Calculated properties

We ran HSE12s on an ultrathin sheet of monoclinic Mo4NbSSe9 (Cm, monoclinic) (number of layers: 1) and found that its density of states within about 0.2 eV of the Fermi level is 0.360 states/eV per atom.
When hexagonal AlB8Mg3 (P6/mmm, hexagonal) is calculated with DFT-PBEsol, the density of states within about 0.4 eV of the Fermi level is 0.190 states/eV per atom.
We ran DFT-r2SCAN on orthorhombic Ga3Y4Zn(010) surface (Imm2, orthorhombic) (4.3 Å thin film) and found that its surface energy is 1.3 J/m².
When Ge2Si5C (P3m1) is calculated with WC, the density of states within about 0.4 eV of the Fermi level is 0.090 states/eV per atom.
We ran r²SCAN+D3(BJ) on a neutral S vacancy (site 8 of 9) in Hf4ZrS9Te (P3m1) (45-atom cell) and found that its density of states within about 0.4 eV of the Fermi level is 0.285 states/eV per atom.
We ran vdW-DF2 on cubic FeGaIrTi(110) surface (F-43m, cubic) (8.4 Å thin film) and found that its density of states within about 0.2 eV of the Fermi level is 0.677 states/eV per atom, its spin polarisation near the Fermi level is -38.07 % and its largest spin moment on one atom is 1.689 μB.
When Co2FeAl (Fm-3m) is calculated with optB86b-vdW, the density of states within about 0.4 eV of the Fermi level is 0.509 states/eV per atom, the spin polarisation near the Fermi level is -16.34 % and the largest spin moment on one atom is 2.678 μB. Measurements on CoFe0.5Al0.5 (Pm-3m) find an ordered moment of 2.68 μB (film, 10 nm, for Fe, 300 K, XMCD sum rules).
When tetragonal Au2RhY (I-4m2, tetragonal) is calculated with r²SCAN+SOC (remark: doubtful: it includes the strain energy of another functional's geometry), the energy of formation is -0.7 eV per atom.
We ran DFT (LDA) on Ba substituting for La in MgLa2Si2 (P4/mbm) (1 in 12) and found that its density of states within about 0.4 eV of the Fermi level is 0.506 states/eV per atom.
We ran DFT-HSE06 on monoclinic MnPtS2Se2 (P2/m, monoclinic) (remark: not the ground state) and found that its calculated band gap is 0.0 eV.
When Pb substituting for Zr (site 1 of 2) in Hf3Zr4TaN8 (R-3m) (1 in 8) is calculated with OFR2 (remark: doubtful: it includes the strain energy of another functional's geometry), the substitution energy is 6.2 eV.
We ran DFT-HSE06 on monoclinic Cd2MgO5Zn2 (Cm, monoclinic) and found that its calculated widest gap near the Fermi level is 1.946 eV and its calculated gap between filled and empty levels is 1.946 eV.